tetragonal ordered AuCd0.5Zn0.5 (No. 123); GAM; E_form -0.18 eV atom⁻¹
orthorhombic GaNb6Ti (No. 38); WC (remark: doubtful: it includes the strain energy of another functional's geometry); E_form -0.09 eV atom⁻¹
monoclinic Mg4SSeTe2 (No. 12); SevenNet-0 (machine-learned potential); E_form -1.02 eV atom⁻¹
rhombohedral CoFe3Si4 (No. 146); hybrid DFT (HSE06) (remark: doubtful: it includes the strain energy of another functional's geometry); E_form -0.16 eV atom⁻¹
orthorhombic CErGaRu2 (No. 63); DFT (r2SCAN) (remark: doubtful: it includes the strain energy of another functional's geometry); E_form -0.59 eV atom⁻¹
AlTaSe4 (P2/m); RPA@r2SCAN (remark: doubtful: it includes the strain energy of another functional's geometry); E_form -0.83 eV atom⁻¹
D022 Pd3Ta (No. 139); hybrid DFT (HSE06); E_form -0.63 eV atom⁻¹ [experiment: formation enthalpy = -144.4 kJ/mol (direct synthesis calorimetry at 1473 K)]
trigonal C8Si5V3 (No. 156); vdW-DF2 (remark: doubtful: it includes the strain energy of another functional's geometry); E_form -0.06 eV atom⁻¹
tetragonal CeFS (No. 129); DFT (LDA) (remark: doubtful: it includes the strain energy of another functional's geometry); E_form -3.08 eV atom⁻¹
C10H8BrNO2S (P-1); mBEEF (remark: doubtful: it includes the strain energy of another functional's geometry); E_form -0.13 eV atom⁻¹
AuZrP2 (P4/nmm); DFT-PBEsol; E_form -0.65 eV atom⁻¹
hexagonal BaNiSe3 (No. 194); DFT-PBEsol; E_form -0.90 eV atom⁻¹
trigonal IrKO2 (No. 164); hybrid DFT (HSE06); E_form -0.93 eV atom⁻¹
orthorhombic GeMo5 (No. 65); SevenNet-l3i5 (machine-learned potential); E_form -0.01 eV atom⁻¹
orthorhombic CO2 (No. 62), Pnma starting geometry; r2SCAN+D3(BJ); E_form -1.40 eV atom⁻¹
monoclinic ordered PbS0.75Te0.25 (No. 15); PET-OMat-S (machine-learned potential); E_form -0.49 eV atom⁻¹